Simulation summary

PET-OMAD-S (machine-learned potential) run on AuCu3-type ScIn3 (Pm-3m) finished: cell volume per atom = 22 A^3/atom; vs expt.: volume = 22.18 Å³/atom (diffraction)
PET-OMat-S (machine-learned potential) run on BaFeSTe (Pmm2) (remark: doubtful: it relaxed to a cell whose proportions differ from the given one's by over 8%) finished: cell volume per atom = 28 A^3/atom
AM05 run on triclinic SiGe (P1), at 10 GPa finished: cell volume per atom = 17 A^3/atom
rigid-ion Morse (force field) run on trigonal GeSi3O8 (P3) finished: cell volume per atom = 18 A^3/atom
PET-MAD-S 1.6 (machine-learned potential) run on hexagonal CdPbSi (P6_3/mmc) finished: cell volume per atom = 23 A^3/atom
r²SCAN run on cubic PtAg3 (Pm-3m) finished: cell volume per atom = 17 A^3/atom
MACE-MPA-0 (machine-learned potential) run on CoPtCu (P3m1), +0.8% biaxial strain in the (0001) plane finished: cell volume per atom = 13 A^3/atom
SevenNet-0 (machine-learned potential) run on trigonal Ni4AlAs3 (P-3m1), P-3m1 order with 12% unlike pairs finished: cell volume per atom = 14 A^3/atom
r²SCAN run on orthorhombic Cs2Ba2Cl3Br3 (Pmm2) finished: cell volume per atom = 46 A^3/atom
r²SCAN run on tetragonal La2Mn2O3Se2 (I4/mmm), -3% uniaxial strain along [100] finished: cell volume per atom = 18 A^3/atom
PET-MAD-S 1.6 (machine-learned potential) run on monoclinic AlBN2 (Cm), -0.8% biaxial strain in the (100) plane finished: cell volume per atom = 9 A^3/atom
MACE-MPA-0 (machine-learned potential) run on BaSrTi2O6 (P4/mmm), +2% uniaxial strain along [110] finished: cell volume per atom = 13 A^3/atom